| Compound | Space group | Case | Method | Remark | Result | observed |
|---|---|---|---|---|---|---|
| GeSn2N4 | P21/m | -1.5% uniaxial strain along [001] | r2SCAN meta-GGA | - | calculated band gap 1.0 eV | - |
| β-NiAl | - | - | CHGNet 0.3.0 (machine-learned potential) | - | shear modulus (Hill average) 22.52 GPa; Young's modulus (Hill average) 64.53 GPa; elastic constant C11 167.7 GPa; elastic constant C12 154.9 GPa; elastic constant C44 48.47 GPa; Poisson's ratio (Hill average) 0.432 | shear modulus = 71.5 GPa (polycrystal, 295 K), Young's modulus = 188 GPa (polycrystal, 298 K), C11 = 212 GPa (B2, single crystal, 298 K), C12 = 143 GPa (B2, single crystal, 298 K), C44 = 112.1 GPa (single crystal), Poisson's ratio = 0.313 (polycrystal, 295 K) |
| GdYSi4 | I-4m2, no. 119 | - | r2SCAN+rVV10 | - | density of states within about 0.2 eV of the Fermi level 0.393 states/eV per atom; spin polarisation near the Fermi level 0.02 %; largest spin moment on one atom 6.789 μB | - |
| NbWMo2S8 | P3m1 | - | LDA (VWN) | doubtful | density of states within about 0.4 eV of the Fermi level 0.188 states/eV per atom | - |
| CuAsSe2 | P-4m2, no. 115 | - | DFT (PBEsol) | - | volume 22 Å³/atom | - |
| rhombohedral BaTiO3 | - | - | DFT (PBEsol) | - | lowest optical phonon at the zone centre (negative if imaginary) 163.4 cm⁻¹; mean electronic relative permittivity 6.089; long-wavelength refractive index (mean over directions) 2.468; birefringence (extraordinary less ordinary index) -0.083 | BaTiO3 (P4mm): refractive index = 2.4 (average index), size of the birefringence = 0.064 (single crystal, at 600 nm); BaTiO3 (tetragonal perovskite, P4mm): electronic permittivity = 5.3 (single crystal, ellipsometry) |
| Li2CoCl4 | Cmmm | - | PET-OMat-S (machine-learned potential) | - | lowest optical phonon at the zone centre (negative if imaginary) 101.7 cm⁻¹ | - |
| AuAlF4 | Cmmm, no. 65 | - | GW (G0W0 from PBE) | - | calculated band gap 2.8 eV | - |
| PbCu2 | I4/mmm | - | PET-OMat-S (machine-learned potential) | - | lowest optical phonon at the zone centre (negative if imaginary) 53.39 cm⁻¹ | - |
| AuScSe2 | P3m1, no. 156 | in the AuInSe2 lattice | DFT (PBEsol) | - | mean distance to the nearest neighbour 2.583 Å; mean distance from the Sc site to its 4 nearest neighbours 2.631 Å | - |
| MnSn2 | Fddd, no. 70 | - | DFT (PBE) | not the ground state | net moment 0.7 μB/atom | - |
| WMoN2Br2 | P-6m2, no. 187 | pressurized to 20 GPa | PBE+D3(BJ) | - | volume 13 Å³/atom | - |
| ordered K1.5Li0.5O | Pn-3m, no. 224 | - | HSE06 hybrid DFT | - | calculated band gap 3.0 eV | - |
| Mn3Pt | P63/mmc, no. 194 | under uniaxial strain of +3% in the [1-100] direction | DFT (PBE) | - | calculated band gap 0.0 eV | unstrained Mn3Pt (cubic L1_2, Pm-3m): band gap = 0 eV (metallic, no gap) |
| AgAlTe2 | P-3m1 | -1.5% biaxial strain in the (0001) plane | DFT (PBEsol) | - | lowest optical phonon at the zone centre (negative if imaginary) 53.42 cm⁻¹ | - |
| orthorhombic FeS2 | - | under uniaxial strain of +1.6% in the [001] direction | DFT (PBE) | - | mean electron mass 1.49 m_e | - |